DFT results

PbSi2C3 (Imm2); mBJ; calculated bandgap energy 1.29 eV
Li2CdSiS4 (I-4, #82), -3% uniaxial strain along [001]; PBE; calculated bandgap energy 3.13 eV; vs experiment: unstrained Li2CdSiS4 (orthorhombic, Pmn21): band gap 3.76 eV
InGa3O6 (Cm), +2.25% uniaxial strain along [010]; PBE; calculated bandgap energy 1.55 eV; vs experiment: (In0.25Ga0.75)2O3 (alloy): band gap 4.55 eV (film)
MgCdZn2O4 (Pm), -1.6% biaxial strain in the (001) plane; PBE; calculated bandgap energy 0.73 eV
Zr3SnS8 (zirconium tin sulfide), 2D form; AM05; calculated bandgap energy 0.00 eV
SnF4 (I4/mmm), at 2 GPa; HSE06@PBE; calculated bandgap energy 5.61 eV
PtPdSe2S2 (P21), +3% uniaxial strain along [100], other dimensions held; HSE06; calculated bandgap energy 0.89 eV
Cd3PBi (Pmm2, #25); MS2; calculated bandgap energy 0.00 eV
wolframite-type magnesium wolframate (P2/c, #13), -2% biaxial strain in the (010) plane; mBJ; calculated bandgap energy 4.19 eV; vs experiment: unstrained MgWO4 (wolframite, monoclinic, P2/c): band gap 4.06 eV
MgZn2O3 (magnesium zinc oxide) (P-3m1, #164); HSE06@PBE; calculated bandgap energy 3.74 eV; vs experiment: MgZn2O3 (alloy, P63mc): band gap 3.99 eV (film, optical transmission)
hexagonal La2O3 (P-3m1), -2% biaxial strain in the (0001) plane; GW (G0W0@PBE); calculated bandgap energy 5.31 eV; vs experiment: unstrained La2O3 (P-3m1): band gap 5.7 eV
cotunnite HfO2 (Pnma), +2% biaxial strain in the (010) plane, other dimensions held; HSE06@PBE; calculated bandgap energy 4.99 eV; vs experiment: unstrained HfO2 (phase not stated): band gap 5.8 eV
WTi3Si4 (tungsten titanium silicide) (Pmm2, #25); PW91; calculated bandgap energy 0.00 eV
Sn4WS2Se8 (P3m1, #156); rev-vdW-DF2; calculated bandgap energy 0.00 eV
ordered Ba0.5Sr0.5ZrO3 (P4/mmm, #123), +3.6% shear strain between [100] and [001]; optB88-vdW; calculated bandgap energy 3.07 eV
BaAl2HfO6 (barium aluminum hafnium oxide) (P4/mmm, #123); HSE06@PBE; calculated bandgap energy 3.81 eV
ordered PtNiGe0.5Si1.5 (Pm, #6), -1% uniaxial strain along [100]; PBE; calculated bandgap energy 0.00 eV
AlPS4 (aluminium thiophosphate) (P-42c, #112), +2% biaxial strain in the (001) plane; rev-vdW-DF2; calculated bandgap energy 2.33 eV
CaHf4O8 (calcium hafnium oxide) (R-3m, #166); r²SCAN; calculated bandgap energy 0.00 eV
TaW2MoS8 (tantalum tungsten molybdenum sulfide) (Pmm2, #25), +0.8% uniaxial strain along [100]; PBE+D3(BJ); calculated bandgap energy 0.00 eV
NaBiSn2O6 (sodium bismuth tin oxide) (R3, #146), at 4 GPa; HSEsol; calculated bandgap energy 3.57 eV
ordered Ba0.5Sr0.5TiO3 (Fm-3m, #225); PBEsol; calculated bandgap energy 1.75 eV; vs experiment: Ba0.5Sr0.5TiO3 (alloy, Pm-3m): optical gap 3.2 eV (film, spin-coated at 8000 rpm on Si(100), annealed 850 C, reflectance Tauc plot)
Mg3Zn3S5Se (P3m1), on the lattice of Cd3Zn3S5Se; HSE06@PBE; calculated bandgap energy 2.66 eV
Ga2AlSb3 (Imm2), -3% uniaxial strain along [100], other dimensions held; HSE06@PBE (remark: doubtful: the k-mesh, or the interpolation on it, may be too coarse); calculated bandgap energy 1.08 eV
IrAsI, 2D form, -1.5% biaxial strain in its plane; WC; calculated bandgap energy 0.00 eV
ordered Hf0.5Zr0.5N (Cm, #8); PBE; calculated bandgap energy 0.00 eV
S (elemental sulfur) (P3_121, #152); HSE06@PBE; calculated bandgap energy 3.61 eV; vs experiment: S (native sulfur, Fddd): band gap 2.6 eV (approximate)
Ba2FeTaO6 (barium iron tantalate) (P4/mmm, #123), on the lattice of Ba2ScTaO6; revPBE; calculated bandgap energy 0.00 eV
Sc-Cu compound ScCu2 (I4/mmm, #139); PW91; calculated bandgap energy 0.00 eV
SnPb3Ge4 (P3m1); PBEsol; calculated bandgap energy 0.00 eV
La2ScAlO6 (lanthanum scandium aluminum oxide) (C2/m, #12); PBEsol0; calculated bandgap energy 6.13 eV
WSe3 (tungsten triselenide) (P4/nmm, #129); TASK; calculated bandgap energy 0.00 eV